Calculated properties

Within PBEsol, CoAl7 [P2/m] is found to have a computed band gap of 0.00 eV.
Al3P2Sb [P-4m2] was studied in r2SCAN, where its computed band gap equals 0.93 eV.
Within HISS+SOC, Mg2STe [R3m] (+3% shear strain between [1-100] and [0001]) is found to have a computed band gap of 2.37 eV.
GaAl3N4 [R-3m] was studied in r2SCAN, where its computed band gap equals 3.83 eV. As measured, Al0.75Ga0.25N (alloy, wurtzite, P63mc) has a band gap of 5.25 eV (film, 300 K, deep-UV photoluminescence).
Within AM05, TaRuSi [Cmcm] is found to have a computed band gap of 0.00 eV. In the lab, TaRuSi (oI36, Ima2) shows a band gap of 0 eV (a metal, no gap).
Within PBEsol, Zn2GeSiP4 [I-42m] (constrained to the Zn2GeSiAs4 lattice) (remark: doubtful: the gap is so narrow that the bands may be crossed or inverted) is found to have a computed band gap of 0.03 eV.
Within HSE06, LuAuOS [Cmme] is found to have a computed band gap of 0.95 eV.
Within HSE06, NaLiSrSiO4 [I-4] (-3% (001) biaxial strain) is found to have a computed band gap of 6.52 eV.
Mn6N [P-31m] (+1.6% (0001) biaxial strain) was studied in HSE06, where its computed band gap equals 0.00 eV.
Within HSE06+D3(BJ), 2H-tungsten diselenide is found to have a computed band gap of 1.49 eV. Experimentally, it has a band gap of 1.2 eV (2H, bulk, indirect).
IGZO [R3m] (P = 2.5 GPa) was studied in GW (G₀W₀@r²SCAN), where its computed band gap equals 3.25 eV. Experiment gives InGaZnO4 (R-3m) at ambient pressure a band gap of 3.27 eV (powder, optical gap).
defect chalcopyrite manganese gallium selenide (-2.4% (001) biaxial strain) was studied in r2SCAN, where its computed band gap equals 1.57 eV. As measured, MnGa2Se4 (I-4) has an optical gap of 2.5 eV (at 298 K, from a Tauc plot of absorption, on a single crystal).
Within CAM-B3LYP, SrPdCl6 [R-3] is found to have a computed band gap of 5.44 eV.
B2PSb [R3m] ([11-20] axis strained by +2%, remaining dimensions unchanged) was studied in M11-L, where its computed band gap equals 0.45 eV.
Hg3ZnSeTe3 [Pmm2] (+0.8% (001) biaxial strain) was studied in HISS, where its computed band gap equals 0.66 eV.
Pb3SrNb2O9 [P-3m1] (on the lattice of Ba3SrNb2O9) was studied in DD-RSH-CAM, where its computed band gap equals 4.74 eV.
WNi3 [P63/mmc] (constrained to the WIr3 lattice) was studied in HISS, where its computed band gap equals 0.00 eV.
Hg2V2O7 [C2/m] was studied in M08-SO, where its computed band gap equals 6.18 eV.
Within PBEsol, Pb4GeS3Se2 [I4mm] is found to have a computed band gap of 0.28 eV.
Within HSE03, Rh2Ni3 [Immm] (-1% biaxial strain in the (100) plane) is found to have a computed band gap of 0.00 eV.
CuPtO3 [R-3] was studied in LDA, where its computed band gap equals 0.00 eV.
Within TASK, MgHgSe2 [Cm] is found to have a computed band gap of 1.71 eV.
Within r2SCAN, In2CoNiSb2 [R3m] (+1% (10-10) biaxial strain) is found to have a computed band gap of 0.00 eV.
MgTe [F-43m] was studied in evGW0@r²SCAN, where its computed band gap equals 3.96 eV. When it is measured, the band gap is 3.6 eV.
GaAsS4 [I-4] (on the lattice of InAsS4) was studied in PBEsol, where its computed band gap equals 1.73 eV.
ThCr2Si2-type SrRh2As2 was studied in HSE06, where its computed band gap equals 0.00 eV.
Cs2Ga2Br5Cl [P1] was studied in LDA, where its computed band gap equals 2.95 eV.
CsCuC2 [P42/mmc] was studied in PBEsol+SOC, where its computed band gap equals 1.67 eV.
Within HSE06, Zr3Ti3AgIn [R3] is found to have a computed band gap of 0.00 eV.
KNaTa2O6 [Fm-3m] (-3% (001) biaxial strain) was studied in HSE06, where its computed band gap equals 3.71 eV.
ZrRhCuSi2 [I-4m2] was studied in r2SCAN, where its computed band gap equals 0.00 eV.
Within HSE06, corundum-type vanadium sesquioxide [R-3c] (-2.4% (10-10) biaxial strain) (remark: doubtful) is found to have a computed band gap of 1.16 eV. Experiment gives unstrained V2O3 (phase not stated) a band gap of 0.66 eV (70 K).